Simulation summary

SnGeSe2 (Pmc21) | GW (G₀W₀@PBE) | calculated smallest direct gap 1.177 eV
V4HfCN4 (R3m) | MACE-MPA-0 (machine-learned potential) | shear modulus (Hill average) 108.8 GPa | Young's modulus (Hill average) 285.3 GPa | elastic constant C11 371.3 GPa | elastic constant C12 160.3 GPa | elastic constant C13 192.2 GPa | elastic constant C33 446.6 GPa
InAl3Sb4 (Pmm2) | DFT-PBEsol | formation energy 0.14 eV per atom
Sr2ZrNbO6 (P4/mmm) | MACE-MPA-0 (machine-learned potential) | lowest optical phonon at the zone centre (negative if imaginary) -80.52 cm⁻¹
HfNbSi4 (Amm2) | LAK | density of states within about 0.2 eV of the Fermi level 0.406 states/eV per atom
LiAgS2 (Pnnm) | DFT-PBEsol | formation energy -0.43 eV per atom
SnCSi6 (R3m) | DFT-PBEsol (remark: without LO-TO splitting) | highest zone-center phonon 568 cm⁻¹
Ge3Si3N8 (P-6), biaxially strained by +3% in the (0001) plane, cell otherwise fixed | DFT-PBEsol | electron effective mass 0.34 electron masses
SnTiTe4 (P-3m1), pressurized to 6 GPa | DFT (LDA) | volume 24.5 Å³ per atom
CdGeAs2 (I-42d), in the CdSiAs2 lattice | optB88-vdW | lowest optical phonon at the zone centre (negative if imaginary) 24.05 cm⁻¹
HfSSe (P3m1), -4.5% uniaxial strain along [0001] | HSE06@PBE | calculated band gap 1.19 eV
SiNbCN (R3m) | PET-OMat-S (machine-learned potential) | elastic constant C11 265.8 GPa | elastic constant C12 349.3 GPa | elastic constant C13 129.6 GPa | elastic constant C33 564.1 GPa | elastic constant C44 39.61 GPa
Cs2MnV4O13 (I4mm) | PBE+U | largest spin moment on one atom 2.710 μB
alpha-Co (P63/mmc), biaxially strained by +3.6% in the (0001) plane, cell otherwise fixed | SevenNet-0 (machine-learned potential) (remark: without LO-TO splitting) | highest zone-center phonon 257 cm⁻¹
CuPt-ordered GaAlAs2 (R3m), uniaxial strain ε = +3% along [1-100] | DFT-PBE | mean transverse strain -0.665 %
rutile ZnF2 (P42/mnm), uniaxial strain ε = +1.5% along [001] | DFT-PBE | volume 12.2 Å³ per atom; vs experimental value: unstrained ZnF2 (P42/mnm): volume 11.55 Å³/atom (diffraction)
tetragonal PbTiO3 (P4mm), pressurized to 10 GPa | DFT-PBE | mean electronic relative permittivity 7.838 | long-wavelength refractive index (mean over directions) 2.800; vs experimental value: PbTiO3 (P4mm) at ambient pressure: electronic permittivity 7 (300 K), refractive index 2.668 (ceramic, at 633 nm, 300 K, ellipsometry)
Au2PdAg (F-43m) | DFT (r2SCAN) | volume 16.9 Å³ per atom
BaCl2 (P-3m1) | GW (G₀W₀@PBE) | calculated smallest direct gap 7.304 eV
NaGaF4 (I-4m2) | PET-MAD-S 1.6 (machine-learned potential) | lowest optical phonon at the zone centre (negative if imaginary) -106.0 cm⁻¹
GeBiSbS4, two-dimensional crystal | DFT-PBE (remark: doubtful) | ionization energy 5.87 eV
Mo2Se3Te (P3m1), -0.5% equibiaxial strain in (0001) | GW (G₀W₀@PBE) | calculated band gap 0.99 eV; vs experimental value: Mo2Se3Te (alloy, P63/mmc): optical gap 1.42 eV (1 layer, photoluminescence peak)
SrCo2O3 (Cmmm), +1.6% equibiaxial strain in (010) | CHGNet 0.3.0 (machine-learned potential) (remark: doubtful: it relaxed to a cell whose proportions differ from the given one's by over 8%) | energy relative to the unstrained cell 1.345 meV/atom | mean in-plane stress, positive in tension 0.748 GPa
VNbS4 (Pmma) | DFT (r2SCAN) | volume 27.4 Å³ per atom
PbTi2SiO8 (P3m1), pressurized to 4 GPa | DFT-PBEsol | change in volume -3.896 %
Nb3WO8 (C2/m), uniaxial strain ε = -1.5% along [010] | DFT-PBE | volume 11.7 Å³ per atom
open-framework Si (Si24), -0.75% equibiaxial strain in (001) | spline MEAM (force field) | energy relative to the unstrained cell 1.792 meV/atom | mean in-plane stress, positive in tension -1.805 GPa
monoclinic ZrO2 (P21/c), -2.25% equibiaxial strain in (010) | AM05 | electron effective mass 1.20 electron masses
Ta3Nb5N8 (P3m1) | PET-OMat-S (machine-learned potential) | bulk modulus 327 GPa
Cu2BiSbS4 (P21/m), +2.4% [010] uniaxial strain, lateral dimensions fixed | PET-OMat-S+D3(BJ) (machine-learned potential) | energy relative to the unstrained cell 3.667 meV/atom | uniaxial stress, positive in tension 2.293 GPa
MgCuPBr (R3m), on the lattice of MgCuPCl | DFT (LDA) | density of states within about 0.2 eV of the Fermi level 0.288 states/eV per atom | mean Fermi velocity 5.783 10⁵ m/s
CuBiOTe (P4/nmm), +2% biaxial strain in the (100) plane | PET-OMat-S (machine-learned potential) | energy relative to the unstrained cell 4.963 meV/atom | mean in-plane stress, positive in tension 1.894 GPa